First-principles data

Task: estimate the r2SCAN+rVV10 result for Ti2TeS3 in Pm.
Answer: elastic stiffness constant C44 11.2 GPa, elastic stiffness constant C55 9.2 GPa, elastic stiffness constant C66 44.3 GPa, elastic stiffness constant C15 2.1 GPa, elastic stiffness constant C25 -2.3 GPa and elastic stiffness constant C35 0.2 GPa

Q: What does DFT-r2SCAN give for barium metavanadate in #14?
A: The formation enthalpy is -2.82 eV/atom.
In experiments on BaV2O6 (C222), the formation enthalpy is -2280 kJ/mol, or -2.63 eV/atom (298 K, thermochemical tables).

Q: What does DFT-r2SCAN give for ScPd14Te in P4/mmm?
A: The ρ × λ (worst axis) is 16.7 ×10⁻¹⁶ Ω m².

Task: estimate the r2SCAN shifted to the HSE06 gap result for Rb3NbF7 in #8.
Answer: refractive index at 589 nm for light polarized at 5° to a 1.46, b-axis refractive index at 589 nm 1.47 and refractive index at 589 nm for light polarized nearly perpendicular to the ab plane 1.47

Task: estimate the DFT-r2SCAN result for TlRhF5 in #15.
Answer: hole eff. mass (c direction) 3.6 m_0

Task: estimate the DFT-r2SCAN result for Y12InGa6 in #204.
Answer: position of the reflectivity dip 720 nm and R at the reflectance dip 53 %

Q: What does DFT-r2SCAN give for CaAg3Sn3 in #148?
A: The real dielectric function ε1(633 nm) is -9.3 and the imaginary permittivity ε″ at 633 nm is 28.

Q: What does r2SCAN+rVV10 give for La6PdTe5 in #12?
A: The elastic stiffness constant C46 is 11.9 GPa.

Q: What does DFT-r2SCAN give for CaB2TeO6 in #148?
A: The formation enthalpy is -2.27 eV/atom.

Task: estimate the r2SCAN+U result for CaNiSi2O6 in C2/c.
Answer: spacing between the uppermost valence band and the next one of like spin 0.00 eV

Q: What does r2SCAN+rVV10 give for Sr2YHfAs4 in #10?
A: The avg. Bader vol. (Sr) is 19.2 Å³, the avg. Bader vol. (Y) is 15.5 Å³, the avg. Bader vol. (Hf) is 14.9 Å³ and the avg. Bader vol. (As) is 34.5 Å³.

Q: What does DFT-r2SCAN give for HfSiP in P4/nmm?
A: The Fermi-level density of states g(EF) in the presence of SOC is 0.29 per eV per atom and the cohesive energy per atom with spin-orbit coupling (SOC) is 5.50 eV/atom.